trirutile-type MgBi2O6 ((001) in-plane biaxial strain of +1%) was studied in r²SCAN, where its a equals 4.895 angstrom, its cell length c equals 9.715 angstrom, its crystal density equals 7.681 g cm⁻³, its average distance from each atom to its closest neighbor equals 2.092 angstrom, its shortest Bi nearest-neighbour distance equals 2.103 angstrom and its maximum distance from Bi to its first-shell neighbors equals 2.128 angstrom. Experiment gives unstrained MgBi2O6 (trirutile, P42/mnm) a = 4.826, c = 9.719 Å (X-ray diffraction).
VS [Pnma] (-2.4% biaxial strain in the (010) plane) was studied in r²SCAN, where its a equals 5.710 angstrom, its lattice parameter b equals 3.283 angstrom, its cell length c equals 5.622 angstrom, its crystal density equals 5.231 g cm⁻³, its average distance from each atom to its closest neighbor equals 2.299 angstrom and its shortest S nearest-neighbour distance equals 2.299 angstrom. When VS (Pnma) is measured, a = 5.854, b = 3.31, c = 5.825 Å (diffraction, on the paper's own axes). When unstrained VS (hexagonal, P63/mmc) is measured, the density is 4.89 g/cm³ (theoretical density).
Within r²SCAN, CsPtF6 [R-3m] ([1-100] axis strained uniaxially by -2%) is found to have an a of 7.868 angstrom, a cell length c of 7.915 angstrom, a crystal density of 5.137 g cm⁻³, an average distance from each atom to its closest neighbor of 2.045 angstrom and a mean ε_trans of 0.469 %.
Pd2Si5GeP4 [P1] (-4.5% uniaxial strain along [010]) was studied in HSE06, where its a equals 4.924 angstrom, its lattice parameter b equals 5.294 angstrom, its cell length c equals 8.187 angstrom, its crystal density equals 4.505 g cm⁻³, its average distance from each atom to its closest neighbor equals 2.270 angstrom and its shortest Si nearest-neighbour distance equals 2.212 angstrom.
Within r2SCAN+D3(BJ), C18H18Cl2N2O2 [P-1] is found to have an a of 4.159 angstrom, a lattice parameter b of 8.785 angstrom, a cell length c of 11.91 angstrom, a crystal density of 1.493 g cm⁻³, an average distance from each atom to its closest neighbor of 1.139 angstrom and a shortest Cl nearest-neighbour distance of 1.744 angstrom. In the lab, it shows a = 4.488, b = 8.785, c = 11.987 Å (295 K, on the paper's own axes).
Within rev-vdW-DF2, Ti2PSe2 [R-3m] is found to have an a of 3.507 angstrom, a cell length c of 26.61 angstrom, a crystal density of 5.004 g cm⁻³ and an average distance from each atom to its closest neighbor of 2.507 angstrom.
Within PBEsol, Cr3Ir13 [Amm2] (remark: doubtful) is found to have an a of 7.575 angstrom, a lattice parameter b of 7.565 angstrom, a cell length c of 7.591 angstrom, a crystal density of 20.27 g cm⁻³ and an average distance from each atom to its closest neighbor of 2.625 angstrom.
Within r2SCAN+D3(BJ), InBi2Te4 [R-3m] (R-3m ordering, 40% unlike pairs) is found to have an a of 4.376 angstrom, a cell length c of 41.88 angstrom, a crystal density of 7.484 g cm⁻³ and an average distance from each atom to its closest neighbor of 3.076 angstrom.
Within PBEsol, Nb4Mo2Co7 [R3m] ((0001) in-plane biaxial strain of +1.2%) is found to have an a of 4.824 angstrom, a cell length c of 25.29 angstrom, a crystal density of 9.543 g cm⁻³, an average distance from each atom to its closest neighbor of 2.473 angstrom, a shortest Nb nearest-neighbour distance of 2.536 angstrom and a maximum distance from Nb to its first-shell neighbors of 3.068 angstrom.
Within r²SCAN, Ba5V5O14 [P-3m1] (at 8 gigapascals) is found to have an a of 5.634 angstrom, a cell length c of 11.85 angstrom, a crystal density of 5.941 g cm⁻³, an average distance from each atom to its closest neighbor of 2.014 angstrom, a shortest V nearest-neighbour distance of 1.700 angstrom and a maximum distance from V to its first-shell neighbors of 2.016 angstrom. In experiments on Ba5V5O14 (P-3m1) at ambient pressure, a = 5.78, c = 11.897 Å (powder, Guinier XRD).
Pt4Ni5 [I4/mmm] ((001) in-plane biaxial strain of +1.6%) was studied in PBEsol, where its a equals 7.929 angstrom, its cell length c equals 3.644 angstrom, its crystal density equals 15.56 g cm⁻³, its average distance from each atom to its closest neighbor equals 2.546 angstrom, its shortest Pt nearest-neighbour distance equals 2.537 angstrom and its maximum distance from Pt to its first-shell neighbors equals 2.855 angstrom.
Within PBEsol, elpasolite Cs2NaSmCl6 (at 4 gigapascals) is found to have an a of 10.27 angstrom, a crystal density of 3.995 g cm⁻³, an average distance from each atom to its closest neighbor of 2.766 angstrom, a shortest Cl nearest-neighbour distance of 2.543 angstrom, a maximum distance from Cl to its first-shell neighbors of 2.593 angstrom and a (V − V_0)/V_0 of -12.69 %. When Cs2NaSmCl6 (cubic elpasolite, Fm-3m) at ambient pressure is measured, a = 10.834 Å (300 K).